DFT results

formula  symmetry  functional  bulk modulus [GPa]  experimental value
MnAl3  Pm-3m  r2SCAN meta-GGA  93  -
orthorhombic LuMoC$_{2}$  #62  r2SCAN meta-GGA  214  -
monoclinic Mg(IO$_{3}$)$_{2}$  #4  r²SCAN+U  34  bulk modulus = 22.2 GPa (powder, high-pressure XRD)
monoclinic MnGeO$_{3}$  -  r²SCAN+U  116  -
orthorhombic TlFe$_{2}$Se$_{2}$  #63  r2SCAN meta-GGA  43  -
orthorhombic Hf$_{3}$SnN  #63  DFT (PBEsol)  154  -
In3Se2S2  C2/m  DFT (PBEsol)  47  -
cubic Sc$_{2}$Ni  #227  r2SCAN meta-GGA  91  -
monoclinic Lu$_{2}$GeO$_{5}$  #15  r2SCAN meta-GGA  88  -
orthorhombic Dy$_{2}$VO$_{5}$  #62  r²SCAN+U  146  -
m = 4 monophosphate tungsten bronze W$_{2}$O$_{4}$(PO$_{4}$)  -  r2SCAN meta-GGA  108  -
tetragonal SeO$_{2}$  #135  r²SCAN+rVV10  32  -